Calculated properties

## InGa5P4As2 [P3m1, No. 156]
r²SCAN50 results
cell volume per atom: 21.4 Å³ per atom

## SrBi2S6 [P-31m, No. 162]
DFT-PBEsol results
cell volume per atom: 27.2 Å³ per atom

## gold [Cmcm, No. 63]
EAM (force field) results
cell volume per atom: 17.0 Å³ per atom
experiment: Au (Fm-3m): volume 16.96 Å³/atom (diffraction)

## sodium aluminum iodide [I-4, No. 82]
DFT-r2SCAN results
computed Eg^dir: 4.516 eV

## In2Al2SbAs3 [Cm, No. 8]
DFT-r2SCAN results
lowest optical phonon frequency at Γ (imaginary shown as negative): 46.93 cm⁻¹

## FeCu2In4 [I4/mmm]
DFT-PBEsol results
remark: not the ground state
DOS within ~0.2 eV of EF: 0.645 states/eV per atom
degree of spin polarisation around EF: -60.01 %
G_Hill: 37.26 GPa
isotropic Young's modulus in the Voigt–Reuss–Hill (VRH) scheme: 98.69 GPa
elastic modulus C11: 156.1 GPa
elastic modulus C12: 37.62 GPa

## RbCl2F [P4/mmm, No. 123], +1% uniaxial deformation along [100]
PET-MAD-S 1.6 (machine-learned potential) results
remark: without LO-TO splitting
highest phonon wavenumber at q = 0 (without LO–TO splitting): 470 cm⁻¹

## zinc monosulfide [P3m1, No. 156], biaxially strained by -1% in the (11-20) plane
DFT-PBEsol results
static relative permittivity: 8.8
experiment: unstrained ZnS (zincblende, F-43m): static permittivity 8.1

## ZnO [F-43m], +0.8% biaxial strain in the (110) plane
vdW-DF2 results
cell volume per atom: 13.2 Å³ per atom
experiment: unstrained ZnO (P63mc): volume 11.90 Å³/atom (293 K, diffraction)

## CaHfSe3 [P-1, No. 2]
DFT-PBEsol results
incompressibility: 34 GPa

## ZrNbCSi [P-3m1, No. 164]
SG4 results
ΔHf: -0.78 eV/atom

## Ag2Ni3Sn2 [R-3m]
DFT (LDA) results
cell volume per atom: 15.0 Å³ per atom

## FeSi-type rhodium monogermanide
rMS-RPBEl results
cell volume per atom: 14.4 Å³ per atom
experiment: RhGe (Pnma): volume 15.01 Å³/atom (diffraction)

## PbTe2 [I4/mcm, No. 140]
DFT (LDA) results
remark: without LO-TO splitting
highest phonon wavenumber at q = 0 (without LO–TO splitting): 165 cm⁻¹

## In4AlP5 [I-4m2, No. 119]
GAM results
cell volume per atom: 25.0 Å³ per atom

## Zr3S2Se4 [R3, No. 146], at 0.5 gigapascals
GFN1-xTB (tight binding) results
remark: doubtful: it relaxed to a cell whose proportions differ from the given one's by over 8%
cell volume per atom: 23.2 Å³ per atom

## potassium lanthanum sulfide [R-3m, No. 166]
DFT-HSE06 results
computed electronic band gap: 3.53 eV
experiment: KLaS2 (R-3m): band gap 3.82 eV (doped, band edge in photoluminescence excitation)

## NaAuH2 [R-3m, No. 166]
DFT-PBEsol results
incompressibility: 22 GPa

## BaRh2Ge2 [I4/mmm, No. 139], in the unit cell of BaAg2Ge2
DFT-PBEsol results
DOS within ~0.2 eV of EF: 0.827 states/eV per atom
Drude ħω_p (rms average over x, y and z): 4.089 eV
intraband plasma energy for polarisation parallel to the basal plane: 4.169 eV
Drude plasma frequency for light polarized along c: 3.924 eV
orientation-averaged ρλ product: 12.45 10⁻¹⁶ Ω m²
ρλ figure of merit for basal-plane transport: 10.79 10⁻¹⁶ Ω m²

## Sc2InS [R3m]
MACE-MPA-0 (machine-learned potential) results
remark: without LO-TO splitting
highest phonon wavenumber at q = 0 (without LO–TO splitting): 314 cm⁻¹

## V3Ni2 [I4/mmm], +1% uniaxial strain along [001]
r²SCAN+rVV10 results
DOS within ~0.2 eV of EF: 0.849 states/eV per atom
energy relative to the unstrained structure: 1.133 meV/atom
axial stress under uniaxial loading (tensile positive): 3.115 GPa

## Ti2Au2Cu2InAl [P-4m2, No. 115]
PET-OMat-S (machine-learned potential) results
incompressibility: 125 GPa

## SrRh2P2 [P3221, No. 154]
DFT-r2SCAN results
cell parameter a: 6.732 angstrom
c-axis lattice parameter: 7.058 angstrom
theoretical density: 6.391 g/cm^3
average nearest-neighbour interatomic distance: 2.448 angstrom

## antiperovskite Ca3SnO [Pm-3m], +0.75% biaxial strain in the (111) plane
DFT-PBEsol results
energy relative to the unstrained structure: 1.106 meV/atom
average in-plane stress (σxx + σyy)/2 (tensile > 0): 1.072 GPa